Simulation summary

Sc₃RhIn₃Sn₂ (P6̄2m, no. 189) was studied in r2SCAN, where its volume equals 22 Å³/atom.
Within rev-vdW-DF2, Zr₂SO₃I₄ (P1, no. 1) (remark: doubtful: it relaxed to a cell whose proportions differ from the given one's by over 8%) is found to have a volume of 27 Å³/atom.
Ba2CaS3 (Immm) was studied in r2SCAN, where its volume equals 30 Å³/atom.
spinel ZnSc₂Se₄ was studied in PBEsol, where its volume equals 23 Å³/atom.
Ba₂SeTe (Pmmn, no. 59) was studied in PET-OMAD-S (machine-learned potential), where its volume equals 39 Å³/atom.
Within PET-OMat-S (machine-learned potential), LaPtAs (P-6m2) is found to have a volume of 23 Å³/atom.
SrCu₂As₂ (P4/nmm, no. 129) was studied in r2SCAN, where its volume equals 19 Å³/atom.
CdZn2S3 (P31m) was studied in r2SCAN, where its volume equals 21 Å³/atom.
Within r2SCAN, Y₆Cu₂Zn₃Ag (I4mm, no. 107) is found to have a volume of 22 Å³/atom.
Within PBEsol, half-Heusler MnIrSn is found to have a volume of 19 Å³/atom. As measured, it has a volume of 19.69 Å³/atom (diffraction).
Within MACE-MPA-0 (machine-learned potential), Y6BSe3S2 (C2/m) is found to have a volume of 22 Å³/atom.
Within PET-OMAD-S (machine-learned potential), cubic TaC is found to have a volume of 11 Å³/atom. When TaC (Fm-3m) is measured, the volume is 11.04 Å³/atom (diffraction).